Computed values

MS0 run on Ti2MoS4Se2 (P-6m2) finished: DOS near E_F (about ±0.2 eV) = 0.362 states/eV per atom
hybrid DFT (HSE06) run on MoAuZn (P4mm) finished: DOS near E_F (about ±0.2 eV) = 0.497 states/eV per atom, isotropic shear modulus μ (Hill approximation) = 51.08 GPa, E_VRH = 138.8 GPa, C11 = 307.7 GPa, C12 = 80.70 GPa, C13 = 127.2 GPa
r2SCAN+rVV10 run on YAuNiGe2 (I-4m2), on the lattice of YCuNiGe2 finished: DOS near E_F (about ±0.2 eV) = 0.358 states/eV per atom
DFT-LDA run on Ir2In2B (Immm), at 1.5 GPa finished: DOS near E_F (about ±0.2 eV) = 0.313 states/eV per atom
vdW-DF3-opt2 run on Nb2AlC (R3m) finished: DOS near E_F (about ±0.2 eV) = 0.391 states/eV per atom, average Fermi velocity = 4.852 10⁵ m/s
HISS run on VRuCoSi3 (R3m), +2% biaxial strain in the (0001) plane, other dimensions held finished: DOS near E_F (about ±0.2 eV) = 0.335 states/eV per atom, strain-induced change in total energy = 15.20 meV/atom, mean biaxial stress (tension positive) = 8.523 GPa
DFT-LDA run on Sc2TeSe (P-6m2), +4.5% uniaxial strain along [0001], other dimensions held finished: DOS near E_F (about ±0.2 eV) = 0.844 states/eV per atom, average Fermi velocity = 2.866 10⁵ m/s, strain-induced change in total energy = 19.34 meV/atom, σ_uniaxial (tensile > 0) = 5.777 GPa
HISS run on NbMo4Pt2Al (P-4m2), on the lattice of NbMo4Pt2Cu finished: DOS near E_F (about ±0.2 eV) = 0.606 states/eV per atom
MS-PBEl run on LaNi (R-3m) finished: DOS near E_F (about ±0.2 eV) = 1.150 states/eV per atom, average Fermi velocity = 2.590 10⁵ m/s
HISS run on BaZn (P4/mmm), on the lattice of BaMg finished: DOS near E_F (about ±0.2 eV) = 0.777 states/eV per atom, average Fermi velocity = 5.649 10⁵ m/s
DFT-LDA run on Pt3Ni2 (C2/m), on the lattice of Rh3Ni2 finished: DOS near E_F (about ±0.2 eV) = 1.805 states/eV per atom, largest local spin magnetic moment μ_spin = 0.000 μB
rVV10 run on antiperovskite Co4N, +1.6% biaxial strain in the (001) plane finished: DOS near E_F (about ±0.2 eV) = 1.381 states/eV per atom, spin polarization P close to the Fermi level = -80.75 %, largest local spin magnetic moment μ_spin = 1.938 μB, strain-induced change in total energy = 6.148 meV/atom, mean biaxial stress (tension positive) = 5.944 GPa; vs experimental value: Co4N (Pm-3m): ordered moment = 1.75 μB (film, for Co, 17 K, polarised neutron reflectivity at 0.5 T)
hybrid DFT (HSE06) run on Nb3Pd (Pm-3n), on the lattice of V3Pd finished: DOS near E_F (about ±0.2 eV) = 0.698 states/eV per atom
vdW-DF2 run on WAlO4 (Cmmm) finished: DOS near E_F (about ±0.2 eV) = 0.229 states/eV per atom
DFT (PBEsol) run on CaRh2ZnSi (I4mm), at 5 GPa finished: DOS near E_F (about ±0.2 eV) = 0.268 states/eV per atom
TPSS run on Fe (Fm-3m) (remark: doubtful) finished: DOS near E_F (about ±0.2 eV) = 1.646 states/eV per atom, average Fermi velocity = 3.708 10⁵ m/s